First-principles data

| Crystal | Symmetry | Case | expt. | Theory | Result |
|---|---|---|---|---|---|
| CaSnO3 | R-3 | (11-20) surface, 8.3 Å film | CaSnO3 (Pnma): ionisation energy = 8.305 eV (film, 12 nm, in situ UPS) | PBEsol | ionization potential 6.3 eV |
| TaNb₂Ru₅ | Pbam | - | - | PBEsol | DOS within ~0.4 eV of E_F 0.588 states/eV per atom; G_H 97.05 GPa; Hill Young's modulus E_H 260.0 GPa; Poisson's ratio ν_H in the Hill approximation 0.339; v_L (polycrystal) 5.744 km/s; S-wave velocity of the polycrystalline material 2.833 km/s |
| Rh₃Pd | P4/mmm | (110) surface, slab thickness = 5.7 Å | - | PBEsol | calculated E_gap 0.0 eV |
| Hf₃NbMo₂N₆ | R3 | substitutional W on the Hf site (site 3 of 3), 1-in-12 replacement | - | HSE06 | DOS within ~0.4 eV of E_F 0.164 states/eV per atom |
| MgLaNi₂P₂ | P3̄m1 | (112̄0) surface, slab thickness = 5.9 Å | - | r2SCAN+rVV10 | γ_surf 1.6 J/m² |
| TaNbCAs | P6̄m2 | substitutional Bi on the As site (next to 6 Nb), 1-in-8 replacement | - | AM05 | DOS within ~0.4 eV of E_F 0.356 states/eV per atom |
| zircon-type ZrSiO₄ | - | substitutional Rh on the Si site, 1-in-6 replacement | - | r2SCAN | total spin magnetic moment of the cell 1 μB; highest spin moment of any atom 0.506 μB |
| Ti₅Ni₃ | P4/mmm | (110) surface, slab thickness = 4.2 Å | - | HSE06 | DOS within ~0.2 eV of E_F 0.521 states/eV per atom |